formula	symmetry	case	functional	remark	volume per atom [Å3/atom]	experimental value
PbCdSSe	P-6m2	at 3 GPa	PBEsol+D3(BJ)	-	28.3	-
GeSi₃	P3m1	-1.6% uniaxial strain along [0001]	Tersoff (force field)	-	20.4	-
MoZrSe₄	P-6m2	-	vdW-DF-cx	-	22.4	-
Pb₂Ga₂Te₅	P-3m1	-	DFT (LDA)	-	28.6	-
TaMoS4	P-3m1	-	PBE+D3(BJ)	-	18.1	-
InSc₂N₃	P-3m1	-	DFT-PBE	-	12.1	-
rutile-type tungsten dioxide	-	-	LDA+U	-	10.8	WO2 (P21/c): volume 11.09 Å³/atom (diffraction)
In5AlP6	Cm	-	DFT-r2SCAN	-	24.8	-
β-quartz germanium dioxide	-	at 8 GPa	optB88-vdW	-	15.0	GeO2 (P42/mnm) at ambient pressure: volume 9.23 Å³/atom (diffraction)
GaAl₅P₂Sb₄	Cm	+1.5% uniaxial strain along [010]	DFT-PBEsol	-	26.2	-
Hf₂GeSiTe₂	P-4m2	-	PET-OMat-S (machine-learned potential)	doubtful: it relaxed to a cell whose proportions differ from the given one's by over 8%	24.2	-
ScAg₃C	Pm-3m	-	PET-OMat-S (machine-learned potential)	-	16.7	-
Ga3BSb4	R3m	-	DFT-PBEsol	-	25.8	-
Zn10SSe8Te	Cm	-	DFT-PBEsol	-	22.6	-
hexagonal GeSb4Te7	P-3m1	-	rev-vdW-DF2	-	32.9	-
WNbO₄	Cmmm	-	CHGNet 0.3.0 (machine-learned potential)	doubtful: it relaxed to a cell whose proportions differ from the given one's by over 8%	12.6	-
cobalt monophosphide (CoP)	P6₃/mmc	-	DFT-r2SCAN	-	11.7	CoP (Pnma): volume 11.66 Å³/atom (diffraction)
Ba₃Ti₂O₇	Fmm2	-	AM05	-	14.3	-
HfTa2NbC4	P2/m	-	DFT-r2SCAN	-	11.5	-
Ni₄SiPd₃	Pm	no spin	DFT-PBEsol	-	12.1	-
α-Sn	Fd-3m	-	PET-MAD-S 1.6 (machine-learned potential)	-	35.6	volume 34.19 Å³/atom (diffraction)
4H-silicon carbide	-	+1% uniaxial strain along [11-20]	LAK	-	10.5	unstrained SiC (R3m): volume 10.33 Å³/atom (diffraction)
TiNbSi4	Amm2	-1.5% uniaxial strain along [001]	DFT-PBEsol	-	14.1	-
Y₂Mn₂In	P4/mbm	-	DFT-PBE	-	22.0	-
Hf₅Nb₃C₈	P4/mmm	-	DFT-PBEsol	-	11.7	-
Ba₂SrSn₃O₉	P4/mmm	-	SevenNet-0 (machine-learned potential)	-	14.4	-
Cd₂PF	R-3m	at 5 GPa	PET-OMat-S (machine-learned potential)	-	16.1	-
InZnH₃	Pm-3m	-	PET-OMat-S (machine-learned potential)	-	11.7	-
ZnPbSSe	R3m	-	DFT-PBE	-	27.4	-
SnSi₅Ge₆	Cm	-	DFT-PBE	-	23.2	-
HfZr₂TiSe₈	P-42m	-	MACE-MPA-0 (machine-learned potential)	-	23.7	-
CdSnZn₂O₄	Imm2	at 2.5 GPa	PBE+D3(BJ)	-	14.6	-